Computed values

## TiNbBi (space group P4/nmm)
rev-vdW-DF2 results
remark: doubtful: the average over energy may be far from the value at the Fermi level itself, and can even change the other way
density of states within about 0.4 eV of the Fermi level: 0.732 states/eV per atom

## SrFeCoP2 (space group I-4m2)
HSE06 results
density of states within about 0.4 eV of the Fermi level: 0.265 states/eV per atom
highest zone-centre vibration of the computed cell: 420.9 cm⁻¹

## BiSnNiSb (space group Pm, #6), (1,1) superlattice
TASK results
density of states within about 0.4 eV of the Fermi level: 0.536 states/eV per atom

## Nb$_4$ScZrHf$_2$ (space group Cmm2, #35), (2,2) superlattice
optB86b-vdW results
density of states within about 0.4 eV of the Fermi level: 1.498 states/eV per atom

## A15 Nb3Si (space group Pm-3n)
MVS results
density of states within about 0.4 eV of the Fermi level: 1.066 states/eV per atom

## ScNbCN (space group P-3m1), 4 + 4 superlattice
optPBE-vdW results
density of states within about 0.4 eV of the Fermi level: 0.304 states/eV per atom

## vanadium aluminum carbide MAX phase (space group P6$_3$/mmc, #194)
BEEF-vdW results
density of states within about 0.4 eV of the Fermi level: 0.581 states/eV per atom

## Y2Pt2NiPdIn2 (space group P3m1), 1 + 1 superlattice
vdW-DF-C09 results
density of states within about 0.4 eV of the Fermi level: 0.572 states/eV per atom

## GaSc$_2$S (space group P6$_3$/mmc, #194)
PBEsol results
density of states within about 0.4 eV of the Fermi level: 0.530 states/eV per atom

## IrCoLiSi (space group F$\bar{4}$3m, #216), (1,1) superlattice
r²SCAN+rVV10 results
density of states within about 0.4 eV of the Fermi level: 0.401 states/eV per atom

## La4GeSi3 (space group Pmm2)
SCAN+rVV10 results
density of states within about 0.4 eV of the Fermi level: 0.754 states/eV per atom

## GaHg$_3$Ba$_4$ (space group Pmm2, #25)
rMS-RPBEl results
density of states within about 0.4 eV of the Fermi level: 0.871 states/eV per atom

## Hf3SnN (space group Cmcm)
PBEsol results
density of states within about 0.4 eV of the Fermi level: 0.482 states/eV per atom

## Cu$_2$V$_5$Ta$_5$ (space group Pmmm, #47), (1,1) superlattice
PBEsol results
density of states within about 0.4 eV of the Fermi level: 1.204 states/eV per atom
shear modulus (Hill average): 51.55 GPa
Young's modulus (Hill average): 142.0 GPa
Poisson's ratio (Hill average): 0.377
longitudinal speed of sound in a polycrystal: 4.672 km/s
transverse speed of sound in a polycrystal: 2.075 km/s

## V₄CrZrC₂ (space group C2/m), superlattice, 2/2 stacking
PBEsol results
density of states within about 0.4 eV of the Fermi level: 0.725 states/eV per atom

## Al$_2$Fe$_6$N (space group P4/mmm, #123)
HLE17 results
density of states within about 0.4 eV of the Fermi level: 0.661 states/eV per atom
spin polarisation near the Fermi level: -56.33 %
largest spin moment on one atom: 2.575 μB

## BaSrCa2Ag2 (space group Amm2), 1 + 1 superlattice
r²SCAN results
density of states within about 0.4 eV of the Fermi level: 0.866 states/eV per atom

## MoV$_2$Ti (space group Immm, #71)
r²SCAN results
density of states within about 0.4 eV of the Fermi level: 1.284 states/eV per atom

## ordered TiIrSi$_{0.5}$Ge$_{0.5}$ (space group Pmn2$_1$, #31)
v2-sregTM results
density of states within about 0.4 eV of the Fermi level: 0.651 states/eV per atom

## VRu2Zn (space group P4/mmm)
MS-PBEl results
density of states within about 0.4 eV of the Fermi level: 0.668 states/eV per atom

## SnSiC (space group I$\bar{4}$m2, #119)
PBEsol results
remark: doubtful: it relaxed to a cell whose proportions differ from the given one's by over 8%
density of states within about 0.4 eV of the Fermi level: 0.408 states/eV per atom

## hexagonal tantalum diboride
BEEF-vdW results
density of states within about 0.4 eV of the Fermi level: 0.345 states/eV per atom
shear modulus (Hill average): 202.3 GPa
Young's modulus (Hill average): 497.4 GPa
elastic constant C11: 603.6 GPa
elastic constant C12: 147.3 GPa
elastic constant C13: 202.6 GPa
observed: shear modulus 228 GPa (powder), Young's modulus 551 GPa (powder)

## Sr3Zn (space group P4/mmm)
r²SCAN results
density of states within about 0.4 eV of the Fermi level: 0.957 states/eV per atom

## TaNbS4 (space group P-3m1), 1 + 1 superlattice
MN15-L results
density of states within about 0.4 eV of the Fermi level: 0.482 states/eV per atom

## GaIr$_3$Y$_2$ (space group R$\bar{3}$m, #166)
HSE06 results
density of states within about 0.4 eV of the Fermi level: 0.453 states/eV per atom

## RuNbO$_4$ (space group Pmn2$_1$, #31), (2,2) superlattice
vdW-DF-cx results
density of states within about 0.4 eV of the Fermi level: 0.439 states/eV per atom

## Zr$_4$CN$_2$ (space group I$\bar{4}$m2, #119)
LDA+SOC results
density of states within about 0.4 eV of the Fermi level: 0.531 states/eV per atom

## Pd3Cu2 (space group R-3m)
HSE06 results
density of states within about 0.4 eV of the Fermi level: 0.660 states/eV per atom

## Ga$_2$Hf$_4$BC (space group R3m, #160), (1,1) superlattice
PBEsol results
density of states within about 0.4 eV of the Fermi level: 0.600 states/eV per atom

## GaCoFeGe (space group P4/nmm, #129), (1,1) superlattice
LDA results
density of states within about 0.4 eV of the Fermi level: 0.614 states/eV per atom

## ordered CaCoSn$_{0.5}$Si$_{0.5}$ (space group P4mm, #99), (1,1) superlattice
PBEsol results
density of states within about 0.4 eV of the Fermi level: 0.788 states/eV per atom

## Co2FeGa (space group Fm-3m)
r²SCAN results
density of states within about 0.4 eV of the Fermi level: 0.465 states/eV per atom
spin polarisation near the Fermi level: -20.09 %
largest spin moment on one atom: 2.962 μB
orbital moment of the most magnetic element: 0.038 μB